Calculated properties

As measured, CClN (Pmmn) has a highest zone-centre phonon of 2210 cm⁻¹ (polycrystal, 78 K, Raman). Within LDA, CClN in Pmmn, #59 (remark: without LO-TO splitting) is found to have a highest optical phonon frequency at Γ of 2244 cm⁻¹. As measured, CO2 (alpha-CO2 (cubic), Pa-3) has a highest zone-centre phonon of 2344 cm⁻¹ (film, 65 K, infrared transmission spectroscopy). CO2 in P4_2/mnm, #136 (pressure: 4 GPa) was studied in rVV10 (remark: without LO-TO splitting), where its highest optical phonon frequency at Γ equals 2284 cm⁻¹.